DFT results

Sn2Sb2Te5 in P-3m1
functional: r²SCAN+rVV10
elongation of the equilibrium shape: 1
flatness of the equilibrium shape: 2.14
share of the equilibrium shape on its main form of face: 51 %
mean surface energy of the equilibrium shape: 0.27 J/m²
formation energy of a 5 nm particle: -0.120 eV per atom
sphericity of the equilibrium shape: 0.82

LuPt2B(10-11) surface in P6222
functional: DFT (r2SCAN)
work function: 3.38 eV

Zn4V2O9 in P21, Sn_V defect
functional: the study of a defect (r²SCAN, against HSE06's band edges, with one trapped carrier's self-interaction removed)
defect's formation energy in mid-gap, under the growth that favours it: 1.53 eV

Sc3ZnN in Pm-3m
functional: DFT (r2SCAN)
volume: 16.9 Å³ per atom

Ti3Zn3N in Fd-3m, (311) surface
functional: r²SCAN+rVV10
surface energy: 2.35 J/m²

Sc4O4Se3 in Amm2
functional: r²SCAN+rVV10
electrons' distance to the next band at their edge: 1.06 eV
holes' least distance to the next band, among the states near their edge: 0.46 eV
hole mass in the lightest direction: 0.27 mₑ
hole mass in the heaviest direction: 1.65 mₑ
distance from the holes' edge to the other spin's: 0.00 eV
holes' distance to the next band at their edge: 0.57 eV

4H-tin disulfide in P63mc
functional: r²SCAN+rVV10
energy of a vacancy of S in a face: 1.76 eV

TbCuGe in P63mc, (10-12) surface
functional: DFT (r2SCAN)
adsorption energy of whole H2 in r2SCAN: -0.19 eV

ZrTi3C2 in P-3m1
functional: DFT (r2SCAN)
elongation of the equilibrium shape: 1
flatness of the equilibrium shape: 1.38
share of the equilibrium shape on its main form of face: 56.7 %
mean surface energy of the equilibrium shape: 1.83 J/m²
formation energy of a 5 nm particle: -0.448 eV per atom
sphericity of the equilibrium shape: 0.87

Ir32In15AlB32(20-1) surface in C2/m
functional: DFT (r2SCAN)
surface energy: 1.78 J/m²

MgZn3Te4 in P-43m, (211) surface
functional: r²SCAN+rVV10
surface energy: 0.60 J/m²

Ba(SeCN)2 in C2/c
functional: hybrid DFT (HSE06)
calculated band gap: 4.58 eV

SmAl3(BO3)4 in R32
functional: DFT (r2SCAN)
density: 4.25 g/cm³
energy above competing phases: -11 meV/atom

Hf4Zr3N8 in C2/m, chlorine dissolved at low concentration
functional: DFT (r2SCAN)
heat of solution of Cl on N's site: 1.09 eV
heat of solution of Cl on N's site at saturation: 3.55 eV
change of volume by one atom of Cl on N's site: 9.0 Å³

HfMn4P2 in P42/mnm
functional: DFT (r2SCAN)
formation energy: -0.64 eV per atom

Li4Pr3Ge4 in Immm
functional: DFT (r2SCAN)
volume: 20.7 Å³ per atom
observed: volume 20.36 Å³/atom (200 K, diffraction)

Ta2Cr3Si in P63/mmc
functional: DFT (r2SCAN)
density: 11.13 g/cm³
energy above competing phases: 22 meV/atom
cohesive energy: 5.46 eV/atom
states at Fermi level: 0.31 per eV per atom

CaSnTeO6 in P312
functional: hybrid DFT (HSE06)
calculated least direct gap: 4.94 eV
calculated band gap with spin-orbit coupling: 4.70 eV
density: 5.24 g/cm³
energy above competing phases: -22 meV/atom

Mn5Co in Cmmm
functional: DFT (r2SCAN)
surface energy of the lowest termination of the easiest face: 1.56 J/m²
work function of the lowest termination of the easiest face: 4.36 eV

Ti4GeSi7(010) surface in P-1
functional: r²SCAN+rVV10
work function: 4.25 eV

BeCdGe2As4 in I-4, interstitial H
functional: r²SCAN, against HSE06's band edges
formation energy of interstitial H⁺ at the valence-band top: 1.30 eV

LaIr2As2(102) surface in P4/nmm
functional: r²SCAN+rVV10
work function: 4.16 eV

Be7Sn8BiAs16 in I-4
functional: DFT (r2SCAN)
formation energy: -0.15 eV per atom

ZnRu2O6 in P42/mnm
functional: DFT (r2SCAN)
bulk modulus: 211 GPa